Computed values

Crystal, Space group, Theory, Remark, Calculated band gap [eV], observed
monticellite (CaMgSiO4), -, GW (G₀W₀@r²SCAN), -, 8.0, -
CsAlTe2, I4/mcm, an optimally tuned hybrid with spin-orbit coupling, -, 3.0, -
ilmenite-type CaSnO3, -, TASK, -, 4.9, "band gap = 4.4 eV (powder, optical absorption)"
NdBi2O4I, P4/mmm, HSE, 4f levels left out, 2.0, -